Calculated properties

* Pb2ZrTiO6 (lead zirconate titanate 50/50) (P4/mmm): GGA-PBEsol (remark: doubtful) CBM effective mass 0.26 m_0
* LiBiPb2O6 (R3), (0001)-plane biaxial strain: -1%: GGA-PBEsol (remark: doubtful) CBM effective mass 2.33 m_0
* CrCoBr4 (Cmmm), external pressure of 2 GPa: GGA-PBEsol lattice parameter a 8.192 Å, b-axis lattice constant 8.405 Å, length of lattice vector c 3.753 Å, calculated density 5.533 g/cc, average distance from each atom to its closest neighbor 2.491 Å
* Ti2NbTa2C5 (R3m), uniaxially strained by -2% along [1-100]: DFT-LDA mean atomic volume 10 Å³ per atom
* AlBN2 (R3m), (0001)-plane biaxial strain: +1%: TPSS strain energy E_s 2.715 meV per atom, average in-plane stress (σ_xx + σ_yy)/2 (tensile > 0) 5.442 GPa
* Al2PSb (P4/mmm), at 3 GPa: r2SCAN+D3(BJ) density of electronic states g(E) within roughly 0.2 eV on either side of the Fermi level 0.448 states/eV per atom
* willemite-II Si3N4 (I-43d): LAK mean atomic volume 10 Å³ per atom; vs observed: Si3N4 (P63/m): volume 10.39 Å³/atom (200 K, diffraction)
* HfZr3Cr2N6 (P-3m1): GGA-PBE formation enthalpy -1.0 eV/atom
* GaSb (I-4m2), -1.5% uniaxial strain along [110]: GGA-PBEsol (remark: without LO-TO splitting) maximum zone-center phonon frequency (no LO-TO splitting) 154 1/cm; vs observed: unstrained GaSb (zinc blende, F-43m): highest zone-centre phonon 225.6 cm⁻¹ (Raman scattering)
* SiO2 (silicon(IV) oxide) (P6_222), +2% axial strain along [11-20] at fixed cross-section: PBE0@PBE theoretical band gap E_g 8.0 eV; vs observed: unstrained SiO2 (phase not stated): band gap 9.0 eV (300 K)
* beta-plumbous fluoride: HSE06@PBE theoretical E_g (direct) 5.884 eV; vs observed: band gap 5.84 eV (298 K, reflectance)
* cubic molybdic anhydride, at the lattice parameters of ReO3: BLYP+U (remark: without LO-TO splitting) maximum zone-center phonon frequency (no LO-TO splitting) 523 1/cm; vs observed: unstrained MoO3 (Pnma): highest zone-centre phonon 1000 cm⁻¹ (298 K, b_u Mo-O1 stretch, infrared spectroscopy)
* Al2TiO5 (dialuminium titanium pentaoxide) (Cmc2_1), uniaxially strained by +1% along [010]: GGA-PBEsol lattice parameter a 3.618 Å, b-axis lattice constant 9.545 Å, length of lattice vector c 9.526 Å, calculated density 3.671 g/cc, average distance from each atom to its closest neighbor 1.856 Å, minimum first-shell distance around Ti 1.824 Å; vs observed: unstrained Al2TiO5 (Cmcm): density 3.702 g/cm³
* GeSi4C5 (I-4): GGA-PBEsol mean atomic volume 11 Å³ per atom
* NiAl (nickel monoaluminide) (P-3m1): GGA-PBEsol density of electronic states g(E) within roughly 0.2 eV on either side of the Fermi level 0.708 states/eV per atom, average v_F 3.715 10⁵ m/s, direction-averaged Drude plasma frequency 5.128 eV, intraband plasma energy for polarisation parallel to the basal plane 5.138 eV, free-carrier plasma energy in the c direction 5.109 eV, ρ_0λ averaged over transport directions 8.741 10⁻¹⁶ Ω m²
* Sn2Al (I4/mmm): WC density of electronic states g(E) within roughly 0.2 eV on either side of the Fermi level 0.570 states/eV per atom
* ordered In0.5Sc0.5N (P3m1), at the lattice parameters of InGaN2: PET-OMAD-S (machine-learned potential) elastic constant C44 23.24 GPa
* MnFeCoNi5 (Pmm2): GGA-PBEsol mean atomic volume 11 Å³ per atom
* K2CuBiBr6 (Fm-3m), external pressure of 2 GPa: GGA-PBE lattice parameter a 10.81 Å, calculated density 4.364 g/cc, average distance from each atom to its closest neighbor 2.851 Å, minimum first-shell distance around Cu 2.576 Å, distance from Cu to its farthest first-shell neighbor 2.576 Å, volumetric strain -6.482 %
* SnPtS4 (P2/m): MACE-MPA-0+D3(BJ) (machine-learned potential) (remark: without LO-TO splitting) maximum zone-center phonon frequency (no LO-TO splitting) 330 1/cm
* Ti3VSi4 (Pmmm), -2.4% uniaxial strain along [100]: GGA-PBEsol (remark: doubtful) strain energy E_s 3.890 meV per atom
* AlAs (aluminium arsenide) (R-3m): GGA-PBE mean atomic volume 19 Å³ per atom; vs observed: AlAs (F-43m): volume 22.67 Å³/atom (diffraction)
* TlSnCrF7 (Cmcm): r2SCAN meta-GGA maximum atom-resolved spin moment 3.730 μB
* LiTaO3 (R-3c): GGA-PBEsol elastic constant C33 283.5 GPa, elastic constant C44 113.0 GPa